Computed values

Mg-alloyed Cu(100), with a top-layer Mg fraction of 0.25 by r²SCAN+rVV10 (remark: the added element's arrangement is assumed) -> WF 4.05 eV
molybdenum silicide (MoSi₂) in I4/mmm, #139, (001) surface, outer planes as cut: Si/Si/Mo/Si at depths of 0.0/1.3/2.6/3.9 Å, axes: 3.2 × 3.2 × 7.9 Å by RPBE//rev-vdW-DF2 (remark: not checked against measurements) -> WF 5.11 eV; vs measured: MoSi2 (I4/mmm): work function 4.73 eV
RhSi in Pnma, (111) surface, outer planes as cut: Rh/Rh/Si/Rh at depths of 0.0/0.2/1.1/1.2 Å, axes: 5.6 × 3.1 × 6.4 Å by rev-vdW-DF2 (remark: not checked against measurements) -> WF 4.71 eV
Cu-Al compound CuAl in C2/m, #12, (111) surface, outer planes as cut: AlCu/Cu/Al2/Cu2 at depths of 0.0/0.3/1.1/1.4 Å, axes: 12.1 × 4.1 × 6.9 Å by RPBE//rev-vdW-DF2 (remark: not checked against measurements) -> WF 4.34 eV
Mo-Al compound Mo₃Al in Pm-3n, #223, (210) surface, outer planes as cut: AlMo4/Mo/Al/Mo at depths of 0.0/0.6/1.1/1.7 Å by optB88-vdW//rev-vdW-DF2 (remark: not checked against measurements) -> WF 4.69 eV
nickel silicide (Ni₂Si) in Pnma, #62, (110) surface, outer planes as cut: Ni/Ni/Si/Si at depths of 0.0/0.4/0.5/0.7 Å, axes: 5.0 × 3.7 × 7.0 Å by r²SCAN+rVV10//rev-vdW-DF2 (remark: not checked against measurements) -> WF 4.88 eV; vs measured: Ni2Si (Pnma): work function 4.94 eV
tungsten silicide (WSi₂) in I4/mmm, #139, (211) surface, outer planes as cut: W/Si/Si/W at depths of 0.0/0.5/0.9/1.4 Å, axes: 3.2 × 3.2 × 7.9 Å by rev-vdW-DF2 (remark: not checked against measurements) -> WF 4.10 eV; vs measured: WSi2 (I4/mmm): work function 4.7 eV (300 K)
bare TiN(100) by r²SCAN+rVV10 -> WF 2.78 eV
Cu-Al compound CuAl₂ in I4/mcm, #140, (301) surface, outer planes as cut: Al/Al/Cu/Al at depths of 0.0/0.1/0.5/0.9 Å, axes: 6.0 × 6.0 × 4.9 Å by RPBE//rev-vdW-DF2 (remark: not checked against measurements) -> WF 4.01 eV
Ta in Im-3m, #229, (3 3 -2) face, vicinal to (110), no surface reconstruction by r²SCAN+rVV10 on rescaled PBEsol geometries (remark: not checked against measurements) -> WF 4.04 eV
Al-Ti compound Al₃Ti in I4/mmm, #139, (213) surface, outer planes as cut: Al/Ti/Al/Al at depths of 0.0/0.4/0.7/1.1 Å, axes: 3.8 × 3.8 × 8.6 Å by optB88-vdW//rev-vdW-DF2 (remark: not checked against measurements) -> WF 4.30 eV
cobalt silicide (CoSi) in P2₁3, #198, (210) surface, outer planes as cut: Co/Si/Si/Co at depths of 0.0/0.1/0.2/0.3 Å by RPBE//rev-vdW-DF2 (remark: not checked against measurements) -> WF 4.45 eV; vs measured: CoSi (P213): work function 4.87 eV (polycrystal)
scandium silicide (ScSi) in Cmcm, #63, (130) surface, outer planes as cut: Sc/Sc/Si/Si at depths of 0.0/0.4/0.8/2.1 Å, axes: 4.0 × 9.9 × 3.7 Å by rev-vdW-DF2 (remark: not checked against measurements) -> WF 3.59 eV
PtSi in Pnma, (101) surface, outer planes as cut: Pt/Pt/Pt2/Si at depths of 0.0/0.1/1.6/1.8 Å, axes: 5.7 × 3.6 × 6.0 Å by rev-vdW-DF2 (remark: not checked against measurements) -> WF 4.82 eV; vs measured: PtSi (Pnma): work function 4.97 eV
Rh2Si in Pnma, (001) surface, outer planes as cut: Rh/Rh/Si/Rh at depths of 0.0/1.0/1.3/2.0 Å, axes: 5.5 × 3.9 × 7.4 Å by rev-vdW-DF2 (remark: not checked against measurements) -> WF 4.60 eV
IrSi in Pnma, (100) surface, outer planes as cut: Si/Ir2/Si/Si at depths of 0.0/1.0/2.0/2.8 Å, axes: 5.6 × 3.3 × 6.3 Å by RPBE//rev-vdW-DF2 (remark: not checked against measurements) -> WF 4.81 eV; vs measured: IrSi (Pnma): work function 5.08 eV (photoemission in UHV)
Ni-Al compound NiAl in Pm-3m, #221, (320) surface, miscut from (110), not reconstructed, second most favorable edge in PBEsol at the middle of the chemical potential range, most undercoordinated atom Ni with 8 neighbors, 0.5 Al atoms per period short of the bulk-plus-terrace count by RPBE on rescaled PBEsol geometries (remark: not checked against measurements) -> WF 4.47 eV; vs measured: NiAl (CsCl structure (B2), Pm-3m): work function 4.81 eV ((110) face, photoemission low-energy cutoff)
W in Im-3m, (750) surface, unreconstructed, vicinal to (110) by r²SCAN+rVV10 on rescaled PBEsol geometries (remark: not checked against measurements) -> WF 4.69 eV; vs measured: W (Im-3m): work function 4.52 eV (thermionic emitter)
Bi-alloyed Rh(111), with a top-layer Bi fraction of 0.25 by RPBE (remark: the added element's arrangement is assumed) -> WF 4.04 eV
Ni-Al compound Ni₂Al₃ in P-3m1, #164, (11-21) surface, outer planes as cut: Al/Ni/Al/Al at depths of 0.0/0.3/0.7/1.2 Å, axes: 4.0 × 4.0 × 4.9 Å by rev-vdW-DF2 (remark: not checked against measurements) -> WF 4.52 eV
Ru in P6₃/mmc, #194, 2D triangular Ru_15 cluster adsorbed on the (0001) facet, unreconstructed, monolayer-high, unfaulted stacking, 6×6 supercell, A-type step edges (square microfacets) by DFT (PBEsol) -> WF 4.61 eV
nickel silicide (NiSi₂), (331) surface, fluorite structure, unreconstructed, terrace ending in a whole Si-Ni-Si layer, vicinal to (111), second lowest-energy edge termination in PBEsol at midway chemical potentials, whose least coordinated atom is Ni with 4 neighbours, with 1 fewer Si atom per period than the crystal and its terraces would have by r²SCAN+rVV10 on rescaled PBEsol geometries (remark: not checked against measurements) -> WF 4.79 eV
Ru-Al compound RuAl in Pm-3m, #221, (5 -1 1) face, unreconstructed, vicinal to Al-ended (100), third lowest-energy edge termination in PBEsol at midway chemical potentials, whose least coordinated atom is Al with 7 neighbours, with 1 fewer Al atom per period than the crystal and its terraces would have by DFT (PBEsol) (remark: not checked against measurements) -> WF 3.96 eV
Al3Ta in I4/mmm, (112) surface, axes: 3.8 × 3.8 × 8.6 Å by rev-vdW-DF2 (remark: not checked against measurements) -> WF 4.52 eV; vs measured: Al3Ta (phase not stated): work function 3 eV (1500 K, approximate)